Simulation summary

Crystal; Symmetry; System; Method; Result; expt.
Fe2Co2Sr4O11; R-3m; -; r2SCAN; volume 13.0 Å³ per atom; -
Tl3BrCl2; P-3m1; -; r2SCAN+rVV10; magnetic moment 0.00 μB per atom; -
Tl2CdSnSe4; I-42m; temperature: 300, doping: 20; r2SCAN; "conductivity mass with 10²⁰ electrons per cm³ at 300 K 0.57 mₑ; complexity factor with 10²⁰ electrons per cm³ at 300 K 1.1; peak power factor with electrons at 300 K for 10 fs along the best axis 4.7 μW/(cm K²); conductivity mass with 10²⁰ holes per cm³ at 300 K 0.55 mₑ; complexity factor with 10²⁰ holes per cm³ at 300 K 1.1; peak power factor with holes at 300 K for 10 fs along the best axis 4.8 μW/(cm K²)"; -
GaNaH4; I4_1/a; -; r2SCAN; magnetic moment 0.00 μB per atom; -
cubic SrSi2; -; -; r2SCAN; volume 23.3 Å³ per atom; volume = 23.26 Å³/atom (diffraction)
Zn4Ni3Sc12; R3; -; PBE; magnetic moment 0.00 μB per atom; -
PdNiK2F6; P4/mmm; -; r2SCAN+U; "largest atomic moment 1.70 μB; magnetisation 0.00 T; lead of parallel spins over the best other order -205 meV per magnetic atom"; -
NbCuLi3O5; P-1; -; r2SCAN; "density 4.58 g/cm³; energy above competing phases 83 meV/atom; cohesive energy 5.10 eV/atom"; -
norsethite-type BaMnC2O6; R-3m; -; r2SCAN+U; magnetic moment 0.00 μB per atom; -
Sc2SeS2; Immm; -; HSE06; calculated least direct gap 2.54 eV; -
CaMg; Pm-3m; no spin; PBE; "density 1.71 g/cm³; cohesive energy 1.79 eV/atom; states at Fermi level 0.86 per eV per atom"; -
RbCsSe2; P-62m; -; r2SCAN+rVV10; formation energy -1.12 eV per atom; -
Ni3La; R-3m; -; PBE; calculated band gap 0.00 eV; -
ScOBr; Pmmn; -; r2SCAN+rVV10; magnetic moment 0.00 μB per atom; -
Ni2LiSbO6; R3; -; r2SCAN; "largest atomic moment 1.63 μB; magnetisation 0.00 T; lead of parallel spins over the best other order -2 meV per magnetic atom"; -
CuTbS2; P2_1/c; -; r2SCAN; formation energy -1.62 eV per atom; -